Simulation summary

- Ta2CN (Pmmm), ordered, space group P4/mmm: DFT-PBE cell parameter a 3.136 angstrom, unit-cell edge length b 6.301 angstrom, unit-cell parameter c 8.912 angstrom, crystal density 14.63 g cm⁻³, mean distance to the closest neighbouring atom 2.223 angstrom
- BaSrRuO4 (I4mm), -4.5% biaxial strain in the (001) plane: DFT-PBEsol cell parameter a 3.710 angstrom, unit-cell parameter c 13.46 angstrom, crystal density 6.988 g cm⁻³, mean distance to the closest neighbouring atom 2.148 angstrom, minimum first-shell distance around Sr 2.628 angstrom, maximum distance from Sr to its first-shell neighbors 2.649 angstrom
- BiNaCs2F6 (P4/mmm): DFT-PBEsol cell parameter a 4.561 angstrom, unit-cell parameter c 9.566 angstrom, crystal density 5.104 g cm⁻³, mean distance to the closest neighbouring atom 2.391 angstrom
- AlPd5I2, 2D slab: DFT-PBEsol cell parameter a 4.020 angstrom, mean distance to the closest neighbouring atom 2.679 angstrom, vertical height h between the lowest and highest atoms 7.157 angstrom, minimum first-shell distance around Pd 2.667 angstrom, maximum distance from Pd to its first-shell neighbors 2.843 angstrom
- MoW3O12 (I4mm): DFT-r2SCAN cell parameter a 7.511 angstrom, unit-cell parameter c 7.964 angstrom, crystal density 6.206 g cm⁻³, mean distance to the closest neighbouring atom 1.820 angstrom, minimum first-shell distance around W 1.740 angstrom, maximum distance from W to its first-shell neighbors 1.903 angstrom
- NbAs (I41md): DFT-PBEsol cell parameter a 3.441 angstrom, unit-cell parameter c 11.57 angstrom, crystal density 8.135 g cm⁻³, mean distance to the closest neighbouring atom 2.602 angstrom, minimum first-shell distance around Nb 2.602 angstrom, maximum distance from Nb to its first-shell neighbors 2.609 angstrom [observed: a = 3.452, c = 11.673 Å (tetragonal NbAs-type, 300 K, powder XRD), density 7.93 g/cm³ (tetragonal)]
- VCoSi (Pnma): DFT-PBE cell parameter a 5.961 angstrom, unit-cell edge length b 3.551 angstrom, unit-cell parameter c 6.828 angstrom [observed: a = 5.954, b = 3.596, c = 6.856 Å (293 K, diffraction, on the paper's own axes)]
- Al2BiLaO6 (I-42m): DFT-r2SCAN cell parameter a 5.325 angstrom, unit-cell parameter c 7.617 angstrom, crystal density 7.656 g cm⁻³, mean distance to the closest neighbouring atom 2.021 angstrom, minimum first-shell distance around La 2.513 angstrom, maximum distance from La to its first-shell neighbors 2.861 angstrom
- Cd4CaBaSb4 (P2/m), uniaxial strain ∥ [010]: +1.5%: DFT-PBE cell parameter a 7.883 angstrom, unit-cell edge length b 4.879 angstrom, unit-cell parameter c 8.236 angstrom, crystal density 5.841 g cm⁻³, mean distance to the closest neighbouring atom 3.006 angstrom, minimum first-shell distance around Ca 3.313 angstrom
- SnSi5Ge6 (Pmm2), uniaxial strain ∥ [100]: -1%: DFT-PBEsol cell parameter a 3.941 angstrom, unit-cell edge length b 11.97 angstrom, unit-cell parameter c 5.634 angstrom, crystal density 4.341 g cm⁻³, mean distance to the closest neighbouring atom 2.409 angstrom, minimum first-shell distance around Ge 2.383 angstrom
- Bi4Ag4Se7S (R3m): DFT-PBEsol cell parameter a 8.228 angstrom, unit-cell parameter c 19.20 angstrom, crystal density 8.195 g cm⁻³, mean distance to the closest neighbouring atom 2.810 angstrom
- Al2YLaO6 (I-42m), under an applied pressure of 16 GPa: DFT-PBEsol cell parameter a 5.139 angstrom, unit-cell parameter c 7.419 angstrom, crystal density 6.403 g cm⁻³, mean distance to the closest neighbouring atom 1.956 angstrom, minimum first-shell distance around Y 2.285 angstrom, maximum distance from Y to its first-shell neighbors 2.285 angstrom